{"formula": "β-quartz silicon(IV) oxide", "case": "under biaxial strain of -0.8% in the (0001) plane", "xc": "r²SCAN", "volume [Å³ per atom]": 13.6, "measured": "unstrained SiO2 (P6222): volume = 13.23 Å³/atom (diffraction)"}
{"formula": "GePt2", "sg": "P6_3/mmc, no. 194", "xc": "PBEsol", "volume [Å³ per atom]": 15.3}
{"formula": "zinc-blende aluminium antimonide", "xc": "r²SCAN", "volume [Å³ per atom]": 29.6, "measured": "volume = 28.86 Å³/atom (diffraction)"}
{"formula": "rutile SnO2", "sg": "P42/mnm", "case": "+2% biaxial strain in the (001) plane", "xc": "PET-MAD-S 1.6 (machine-learned potential)", "volume [Å³ per atom]": 12.4, "measured": "unstrained SnO2 (P42/mnm): volume = 11.91 Å³/atom (diffraction)"}
{"formula": "AlB3N4", "sg": "Pmm2", "xc": "PBE+D3(BJ)", "volume [Å³ per atom]": 9.9}
{"formula": "GeSn", "sg": "P6_3mc, no. 186", "xc": "LDA", "volume [Å³ per atom]": 27.6}
{"formula": "CaCdSn", "sg": "P-62m", "xc": "LDA", "volume [Å³ per atom]": 24.4}
{"formula": "NTiZr", "sg": "Pmn2_1, no. 31", "xc": "MACE-MPA-0 (machine-learned potential)", "volume [Å³ per atom]": 14.3}
{"formula": "Ga3InSb4", "sg": "P3m1, no. 156", "xc": "PBE", "volume [Å³ per atom]": 31.9}
{"formula": "CeLaRu4", "sg": "F-43m", "case": "at 12 GPa", "xc": "MACE-MPA-0 (machine-learned potential)", "volume [Å³ per atom]": 17.3}
{"formula": "Al3As2Ga3Sb4", "sg": "Pmm2, no. 25", "xc": "PET-OMat-S (machine-learned potential)", "volume [Å³ per atom]": 27.9}
{"formula": "GaBP2", "sg": "P-4m2", "xc": "r²SCAN", "volume [Å³ per atom]": 15.8}
{"formula": "alpha-W2C", "sg": "P-3m1", "xc": "revTPSS", "volume [Å³ per atom]": 12.3}
{"formula": "Ta2O5 (tantalum(V) oxide)", "sg": "P2_1/m, no. 11", "xc": "CHGNet 0.3.0+D3(BJ) (machine-learned potential)", "volume [Å³ per atom]": 12.2, "measured": "Ta2O5 (Pmmm): volume = 12.73 Å³/atom (diffraction)"}
{"formula": "C3Nb2TaTi", "sg": "R3m, no. 160", "xc": "MACE-MPA-0 (machine-learned potential)", "volume [Å³ per atom]": 12.3}
{"formula": "MoTaW", "sg": "Fmm2, no. 42", "case": "+3% [100] uniaxial strain", "xc": "EAM (force field)", "volume [Å³ per atom]": 16.6}
{"formula": "O8SiSn3", "sg": "Immm, no. 71", "case": "under biaxial strain of +1.5% in the (001) plane", "xc": "MACE-MPA-0 (machine-learned potential)", "volume [Å³ per atom]": 11.6}
{"formula": "MgZnO2", "sg": "R-3m", "xc": "r²SCAN+D4", "volume [Å³ per atom]": 9.4}
{"formula": "AgAlS2 (silver aluminum disulfide)", "sg": "P3m1, no. 156", "case": "+1% [1-100] uniaxial strain", "xc": "PET-MAD-S 1.6 (machine-learned potential)", "volume [Å³ per atom]": 18.5, "measured": "unstrained AgAlS2 (P3m1): volume = 18.14 Å³/atom (diffraction)"}
{"formula": "AlGaIn2O6", "sg": "R3, no. 146", "xc": "SevenNet-0 (machine-learned potential)", "volume [Å³ per atom]": 11.1}
{"formula": "AlInSb2", "sg": "Amm2, no. 38", "xc": "PW91", "remark": "doubtful: it relaxed to a cell whose proportions differ from the given one's by over 8%", "volume [Å³ per atom]": 27.0}
{"formula": "MgZn5Te6", "sg": "Pmm2", "xc": "PBEsol", "volume [Å³ per atom]": 28.8}
{"formula": "AgAl3", "sg": "Pm-3m, no. 221", "xc": "PBEsol", "volume [Å³ per atom]": 16.4}
{"formula": "Ca3Pb3Nb4S16", "sg": "C2/m", "xc": "PBEsol", "volume [Å³ per atom]": 25.8}